Formula	Space group	Case	Functional	Volume [Å3/atom]	measured
hexagonal WC	P-6m2, No. 187	+3% (0001) biaxial strain	GGA-PBEsol	11	unstrained WC (P-6m2): volume = 10.38 Å³/atom (300 K, diffraction)
LiGa	Fd-3m	-	GGA-PBE	15	volume = 14.67 Å³/atom (diffraction)
AlB2-type TaB2	P6/mmm, No. 191	P = 4 GPa	PET-OMAD-S (machine-learned potential)	9	TaB2 (P6/mmm) at ambient pressure: volume = 8.98 Å³/atom (diffraction)
O3-NaScO2	-	-	WC	12	volume = 11.77 Å³/atom (diffraction)